DFT results

titanium tantalum silicide TiTaSi<sub>4</sub> (space group Amm2), -0.5% uniaxial strain parallel to [010] | DFT-PBEsol | maximum first-shell Ta–neighbour separation r<sub>max</sub> 2.918 Å | avg. transverse strain ε<sub>T</sub> 0.166 %
Cr<sub>2</sub>Mo<sub>4</sub>CN (space group P-3m1) | PW91 (remark: doubtful: it includes the strain energy of another functional's geometry) | ΔH<sub>f</sub> 0.14 eV atom⁻¹
zirconium titanium oxide Zr<sub>3</sub>TiO<sub>8</sub> (space group Pmm2) | DFT (LDA) | ΔH<sub>f</sub> -3.72 eV atom⁻¹
sodium iodide NaI (space group Fm-3m) | DFT-r2SCAN | density 3.710 g cm⁻³ | average nearest-neighbor distance ⟨d<sub>NN</sub>⟩ 3.225 Å | cell parameter a 6.450 Å | mean bond length between the I site and its 6 nearest neighbours 3.225 Å; vs observed: density = 3.67 g/cm³, a = 6.473 Å (rocksalt, 298 K)
InGa2AsBi2 (space group Cm) | DFT-r2SCAN | mean bond length between the Ga site and its 4 nearest neighbours 2.661 Å
intermetallic Ag<sub>3</sub>Cu<sub>2</sub>NiSn<sub>2</sub> (space group Pm) | DFT-PBE (remark: doubtful: it includes the strain energy of another functional's geometry) | ΔH<sub>f</sub> 0.11 eV atom⁻¹
bismuth scandium oxide BiScO<sub>3</sub> (space group Pm-3m) | DFT-PBEsol (remark: doubtful) | ΔE relative to P3m1 155.4 meV per atom
potassium sodium vanadium fluoride KNaVF<sub>5</sub> (space group Cmcm) | PBE+U | highest spin moment of any atom 1.890 Bohr magnetons
intermetallic PtCu<sub>3</sub> (space group Pm-3m) | PW91 | DOS within ~0.2 eV of E<sub>F</sub> 0.446 states/eV per atom
LaRhGe3 (space group I4mm), -1% biaxial strain in the (001) plane | DFT-PBE | volume per atom 20.0 Å³/atom
InAl3O6 (space group Cm), -0.5% biaxial strain in the (001) plane | DFT-PBE | volume per atom 10.8 Å³/atom
cadmium copper tin oxide Cd<sub>3</sub>CuSn<sub>2</sub>O<sub>8</sub> (space group Pm) | SevenNet-l3i5 (machine-learned potential) (remark: without LO-TO splitting) | highest Γ-point phonon frequency 594 cm-1
Ga<sub>5</sub>P<sub>2</sub>Bi<sub>3</sub> (space group Imm2) | DFT-r2SCAN | calculated E<sub>gap</sub> 0.00 eV
chalcopyrite BeGeP<sub>2</sub>, +1.5% uniaxial strain parallel to [001] | HSE06@PBE | calculated direct band gap 1.964 eV
intermetallic V<sub>3</sub>Mn<sub>3</sub>Sn<sub>2</sub> (space group Pm), under 2.5 GPa | AM05 | net magnetic moment μ 0.44 Bohr magnetons per atom
yttrium aluminum oxide YAlO<sub>3</sub> (space group R32), -3% uniaxial strain parallel to [0001] | SCAN | volume per atom 11.1 Å³/atom; vs observed: unstrained YAlO3 (P63/mmc): volume = 12.34 Å³/atom (diffraction)
chromium tungsten vanadium oxide CrWVO<sub>6</sub> (space group P-42<sub>1</sub>m) | DFT-PBE (remark: doubtful: it includes the strain energy of another functional's geometry) | ΔH<sub>f</sub> -2.15 eV atom⁻¹
NaLiAs2Se4 (space group Cm), -2% uniaxial strain along [010] | DFT-PBEsol | cell parameter a 5.602 Å | b 5.373 Å | unit-cell parameter c 11.81 Å | density 4.640 g cm⁻³ | average nearest-neighbor distance ⟨d<sub>NN</sub>⟩ 2.468 Å | smallest first-neighbour distance of arsenic 2.332 Å
MgAg<sub>2</sub>GeS<sub>4</sub> (space group Ama2) | DFT-HSE06 (remark: doubtful: it includes the strain energy of another functional's geometry) | ΔE relative to the I-4 configuration 16.88 meV per atom
tantalum chromium vanadium nitride TaCr<sub>3</sub>VN<sub>5</sub> (space group Cm), [010] axis strained by +3.6%, remaining dimensions unchanged | MACE-MPA-0 (machine-learned potential) | strain energy 13.64 meV per atom | σ<sub>uniaxial</sub> (tensile > 0) 13.00 GPa
zirconium niobium molybdenum nitride ZrNb<sub>2</sub>MoN<sub>4</sub> (space group P-3m1), -2% biaxial strain parallel to (11-20) | DFT-PBEsol (remark: doubtful: the k-mesh, or the interpolation on it, may be too coarse) | DOS within ~0.2 eV of E<sub>F</sub> 0.379 states/eV per atom
intermetallic YCr<sub>6</sub>Ga<sub>4</sub>Al<sub>2</sub> (space group Immm) | DFT-PBE | cell parameter a 5.064 Å | b 8.681 Å | unit-cell parameter c 8.719 Å
Cd5Al3 (space group F222) | DFT-PBEsol | calculated E<sub>gap</sub> 0.00 eV
wurtzite CdTe | WC | calculated E<sub>gap</sub> 0.65 eV; vs observed: CdTe (wurtzite, P63mc): band gap = 1.53 eV (nanostructure, micro-photoluminescence)
D022 TaPd3 (space group I4/mmm) | r²SCAN+rVV10 | DOS within ~0.2 eV of E<sub>F</sub> 0.333 states/eV per atom | average Fermi velocity 5.635 10⁵ m/s
yttrium scandium phosphide YSc<sub>2</sub>P<sub>3</sub> (space group P4/mmm) | DFT-PBEsol (remark: doubtful: it includes the strain energy of another functional's geometry) | ΔH<sub>f</sub> -1.56 eV atom⁻¹
Nb | DFT-r2SCAN | volume per atom 17.9 Å³/atom; vs observed: volume = 18.07 Å³/atom (diffraction)
lithium palladium iron oxide LiPd<sub>2</sub>FeO<sub>4</sub> (space group P4/nmm) | PBE+U | net magnetic moment μ 0.00 Bohr magnetons per atom
lithium manganese arsenide LiMnAs (space group P4/nmm), +1% biaxial strain parallel to (001), zero out-of-plane strain | DFT-PBEsol | highest spin moment of any atom 3.395 Bohr magnetons | strain energy 1.031 meV per atom | avg. in-plane stress (+ = tension) 1.210 GPa; vs observed: unstrained LiMnAs (tetragonal, antiferromagnetic, P4/nmm): ordered moment = 3.72 μB (for Mn, 1.6 K, neutron powder diffraction)
indium gallium oxide InGaO<sub>3</sub> (space group R32), -0.75% biaxial strain parallel to (10-10) | DFT-PBE | softest optical mode frequency at q = 0 (negative if unstable) 124.8 cm-1 | mean clamped-ion dielectric constant 4.905 | isotropically averaged refractive index n(λ → ∞) 2.215
In<sub>2</sub>GeSiO<sub>7</sub> (space group Cm), +1% biaxial strain parallel to (010) | DFT-PBEsol | volume per atom 12.6 Å³/atom
hafnium chromium nitride Hf<sub>2</sub>CrN<sub>3</sub> (space group P-3m1) | PET-OMat-S (machine-learned potential) | volume per atom 10.6 Å³/atom